LiAcBi (P-6m2)
functional: r2SCAN+rVV10
formation energy from the elements: -0.92 eV per atom

cadmium germanium phosphide chalcopyrite
functional: r2SCAN+rVV10
atomic volume: 22.2 Å³/atom
experimental value: volume = 22.15 Å³/atom (diffraction)

Cu₂CdGeSe₂S₂ (#31)
functional: r²SCAN
atomic volume: 21.4 Å³/atom

La₄RhO₇ (#12)
functional: r²SCAN
calculated energy band gap: 0.00 eV

MgZnPtO₄ (#91), (100) facet
functional: r²SCAN
remark: may be polar
surface energy γ: 1.88 J m⁻²

CuAu2AsTe4 (I-42m)
functional: r2SCAN+rVV10
atomic volume: 28.8 Å³/atom

As₂TeSe₂ (#12)
functional: AMSET without the carriers' screening of phonons (r2SCAN's bands fitted to HSE06's, with spin-orbit coupling)
relative contribution of polar optical phonons to hole scattering in the pure crystal at 600 K: 92 %
thermoelectric power factor (PF) anisotropy ratio, best/worst axis, with hole doping optimized for the best axis (AMSET, T = 600 K): 2.1
maximum p-type power factor along the best axis at 600 K from AMSET: 12.8 μW/(cm K²)
AMSET electrical conductivity at 600 K for a hole concentration of 10¹⁹ cm⁻³: 15 S/cm
AMSET carrier mobility at a p-type doping level of 10¹⁹ cm⁻³ and T = 600 K: 9 cm²/(V s)

copper chromite (#141), gap: own, wavelength: 248, period: 100, width: 30, height: 150
functional: r2SCAN+U, with independent particles
film refractive index at 248 nm: 2.61
imaginary part of the film's refractive index at 248 nm: 0.55